DFT results

DFT-LDA run on Au₂Nb₃, (001)-cut slab, film thickness ~8 Å finished: work function = 5.04 eV
GGA-PBEsol run on GaPN2O [Cm], (010) surface, 17.6 Å film finished: calculated E_g = 2.91 eV
GLLB-SC run on Cd₃ZnSe₂STe [Pm, #6] (remark: doubtful) finished: reciprocal of the direction-averaged inverse hole effective mass = 0.552 m_e
PBE+D3(BJ) run on Fe₂AsCl [P4mm, #99], ultrathin sheet, 2 monolayers finished: calculated E_g = 0.00 eV
PW91 run on Ga₂Zn₃Ag₃ [Amm2, #38] finished: D(E) averaged from about 0.4 eV below to about 0.4 eV above E_F = 0.267 states/eV per atom
GGA-PBEsol run on baddeleyite-type HfO₂, (010) face, 7.7 Å thin film (remark: doubtful: it includes the strain energy of another functional's geometry) finished: surface formation energy = 2.78 J/m²
r2SCAN meta-GGA run on Ga₄AlScY₂N₈ [C2/m, #12] (remark: doubtful: it includes the strain energy of another functional's geometry) finished: formation energy = -0.93 eV atom⁻¹
DFT-LDA run on GaRu₃ [P6₃/mmc, #194], (0001) face, 6.5 Å thin film finished: D(E) averaged from about 0.2 eV below to about 0.2 eV above E_F = 1.327 states/eV per atom, largest local magnetic moment (spin contribution) = 0.000 μ_B
r2SCAN meta-GGA run on Al₃Ni₂Ru [Cmmm, #65], (100) face, 6.1 Å thin film finished: mean nearest-neighbour distance = 2.473 Å, z_max − z_min of the slab's atomic positions = 4.190 Å, closest atom–atom distance = 2.418 Å
PBE0@PBE run on Sn₂HfSe₆ [C2/m, #12] finished: calculated E_g = 1.31 eV
r²SCAN+D3(BJ) run on SnTiS₂Se₂ [P3m1, #156], neutral selenium vacancy (next to 3 Ti), supercell of 24 atoms finished: average outward movement of the atoms coordinating the defect site = 0.258 Å, maximum host-atom displacement = 0.290 Å
DFT-LDA run on InAgTi₂ [P4mm, #99], neutral silver vacancy, supercell size: 32 atoms, reference: pure elements finished: ΔE_f = 1.14 eV
GGA-PBEsol run on Al₃Ga₃N₄P₂ [Cm, #8] (remark: doubtful) finished: G_VRH = 75.59 GPa, Young's modulus E in the Hill approximation = 191.7 GPa, Poisson's ratio (Hill) = 0.268, hardness (Vickers, empirical estimate) = 11.41 GPa
PBE+D3(BJ) run on MoSSe [C2/m, #12], ultrathin sheet, 1L finished: cleavage energy = 0.53 J/m²
MACE-MPA-0+D3(BJ) (machine-learned potential) run on beta-Li₃PO₄ [Pmn2₁, #31] finished: formation energy = -2.62 eV atom⁻¹; vs expt.: formation enthalpy = -2096 kJ/mol (powder, 298.15 K, evaluated thermochemical data)
GGA-PBEsol run on cuprite (Cu₂O), (111) face, 7.3 Å thin film finished: surface formation energy = 0.93 J/m²